DFT results

When delta-NbN is calculated with AM05, the density of states within about 0.2 eV of the Fermi level is 0.481 states/eV per atom, the shear modulus (Hill average) is 137.9 GPa, the Young's modulus (Hill average) is 363.9 GPa, the elastic constant C11 is 711.9 GPa, the elastic constant C12 is 147.0 GPa and the elastic constant C44 is 81.53 GPa. When NbN (Fm-3m) is measured, the shear modulus is 165 GPa (Voigt average of elastic constants measured by neutron scattering), the Young's modulus is 360 GPa (cubic, 298 K), the C11 is 608 GPa (295 K, neutron scattering), the C12 is 134 GPa (295 K, neutron scattering) and the C44 is 117 GPa (295 K, neutron scattering).
When trigonal ordered Sn<sub>0.375</sub>Si<sub>0.125</sub>Ge<sub>0.5</sub> [P3m1] is calculated with r2SCAN+SOC, the calculated band gap is 0.00 eV.